Calculated properties

According to r²SCAN, cubic ThO2 (at 6 GPa) (remark: without LO-TO splitting) has an ω_max(Γ) of 470 cm-1. Measurements on ThO2 (Fm-3m) at ambient pressure find a highest zone-centre phonon of 465.7 cm⁻¹ (Raman). At the GGA-PBEsol level, Ga2Al5P4Sb3 [R3m] (+4.5% biaxial strain in the (11-20) plane, other dimensions held) (remark: without LO-TO splitting) shows an ω_max(Γ) of 396 cm-1. According to GGA-PBEsol, TiLiB (titanium lithium boride) [Cmcm] (remark: without LO-TO splitting) has an ω_max(Γ) of 894 cm-1. At the GGA-PBEsol level, MgHg2Zn3O6 (magnesium mercury zinc oxide) [P3m1] (remark: without LO-TO splitting) shows an ω_max(Γ) of 573 cm-1. At the r²SCAN+D3(BJ)-ATM level, Na3InP2 (sodium indium phosphide) [Ibam] (-3% biaxial strain in the (001) plane) (remark: without LO-TO splitting) shows an ω_max(Γ) of 301 cm-1. According to HSE06+D3(BJ), CuCdI3 (copper cadmium iodide) [C2/m] (remark: without LO-TO splitting) has an ω_max(Γ) of 187 cm-1. At the MACE-MPA-0+D3(BJ) (machine-learned potential) level, Cs2NaIrO6 (cesium sodium iridium oxide) [Fm-3m] (remark: without LO-TO splitting) shows an ω_max(Γ) of 730 cm-1. According to GGA-PBEsol, Ga4Al3N7 (gallium aluminum nitride) [R3m] (remark: without LO-TO splitting) has an ω_max(Γ) of 785 cm-1. According to PET-OMat-S (machine-learned potential), Hg2Zn3SSe4 [R3m] (remark: without LO-TO splitting) has an ω_max(Γ) of 295 cm-1. According to r²SCAN, NbMo2Si6 [C222] (+1% biaxial strain in the (001) plane) (remark: without LO-TO splitting) has an ω_max(Γ) of 422 cm-1. According to PET-OMat-S (machine-learned potential), SrZrCu2 intermetallic [P4/mmm] (remark: without LO-TO splitting) has an ω_max(Γ) of 159 cm-1. At the SevenNet-l3i5 (machine-learned potential) level, Pb3SnS4 [C2/m] (remark: without LO-TO splitting) shows an ω_max(Γ) of 234 cm-1. At the GGA-PBEsol level, Rh2O3(II)-type Ga2O3 (+2% biaxial strain in the (100) plane, other dimensions held) (remark: without LO-TO splitting) shows an ω_max(Γ) of 665 cm-1. When unstrained Ga2O3 (beta, monoclinic, C2/m) is measured, the highest zone-centre phonon is 767.3 cm⁻¹ (293 K, polarized micro-Raman). According to GFN1-xTB (tight binding), skippenite (Bi2Se2Te) [R-3m] (-0.75% biaxial strain in the (0001) plane) (remark: without LO-TO splitting) has an ω_max(Γ) of 210 cm-1. As measured, unstrained Bi2Se2Te (rhombohedral tetradymite-type, R-3m) has a highest zone-centre phonon of 159 cm⁻¹ (300 K, polarised micro-Raman). According to GFN1-xTB (tight binding), wurtzite BeTe [P63mc] (remark: without LO-TO splitting) has an ω_max(Γ) of 652 cm-1. Measurements on BeTe (F-43m) find a highest zone-centre phonon of 461 cm⁻¹ (film, Raman scattering). At the r²SCAN level, GaAlB2P4 [Amm2] (-3% biaxial strain in the (001) plane) (remark: without LO-TO splitting) shows an ω_max(Γ) of 705 cm-1. According to r²SCAN, WPtAgAl intermetallic [F-43m] (remark: without LO-TO splitting) has an ω_max(Γ) of 258 cm-1. According to GGA-PBEsol, Rb2PbSe2O8 [R-3m] (remark: without LO-TO splitting) has an ω_max(Γ) of 882 cm-1. According to r²SCAN+D3(BJ)-ATM, Cs2PoBrCl5 [I4mm] (+3% biaxial strain in the (100) plane) (remark: without LO-TO splitting) has an ω_max(Γ) of 276 cm-1. At the vdW-DF-cx level, MgAuZn2 intermetallic [P4/mmm] (remark: without LO-TO splitting) shows an ω_max(Γ) of 318 cm-1. At the PET-MAD-S 1.6 (machine-learned potential) level, La3Y3Bi3Te2Se [Cm] (at 4 GPa) (remark: without LO-TO splitting) shows an ω_max(Γ) of 165 cm-1. At the r²SCAN level, MgLu2O4 [Fd-3m] (remark: without LO-TO splitting) shows an ω_max(Γ) of 585 cm-1. At the MACE-MPA-0 (machine-learned potential) level, MoSi2-type Cr2Al (+1.6% biaxial strain in the (110) plane, other dimensions held) (remark: without LO-TO splitting) shows an ω_max(Γ) of 312 cm-1. At the PET-OMat-S (machine-learned potential) level, FeSc3N (iron scandium nitride) [Pm-3m] (remark: without LO-TO splitting) shows an ω_max(Γ) of 458 cm-1. According to GGA-PBEsol, In4AlN5 (indium aluminum nitride) [I-4m2] (remark: without LO-TO splitting) has an ω_max(Γ) of 637 cm-1. According to GGA-PBEsol, V4Cr2N3 (vanadium chromium nitride) [C2] (remark: without LO-TO splitting) has an ω_max(Γ) of 699 cm-1. At the r²SCAN level, Au2HgSiS3Se [Cm] (remark: without LO-TO splitting) shows an ω_max(Γ) of 503 cm-1. According to r²SCAN, BeO (beryllium oxide) [P42/mnm] (remark: without LO-TO splitting) has an ω_max(Γ) of 996 cm-1. When BeO (bromellite, P63mc) is measured, the highest zone-centre phonon is 1097 cm⁻¹ (Raman). At the GGA-PBEsol level, beta-ZrSi (remark: without LO-TO splitting) shows an ω_max(Γ) of 406 cm-1. At the PET-MAD-S 1.6 (machine-learned potential) level, TaTiW4Mo2 intermetallic [P-4m2] (remark: without LO-TO splitting) shows an ω_max(Γ) of 261 cm-1. According to GGA-PBEsol, CdZn4S3Te2 [R3m] (at 2 GPa) (remark: without LO-TO splitting) has an ω_max(Γ) of 342 cm-1. At the r²SCAN level, RuSi (ruthenium silicide) [Pnma] (on the lattice of NiSi) (remark: without LO-TO splitting) shows an ω_max(Γ) of 471 cm-1.